Formula, Symmetry, Case, Method, Cell volume per atom [A^3/atom], expt.
Mo3S8Ta, Imm2, (010) in-plane biaxial strain of +1.5%, rev-vdW-DF2, 18.6, -
CIn2O, R-3m, -, SevenNet-l3i5 (machine-learned potential), 14.0, -
4H-Ge, P6_3/mmc, (0001) in-plane biaxial strain of +1.5%, LDA, 22.3, "unstrained Ge (Fd-3m): volume = 22.64 Å³/atom (298 K, diffraction)"
BeCSnTe, I2_12_12_1, under 4.5 GPa, PBEsol, 18.1, -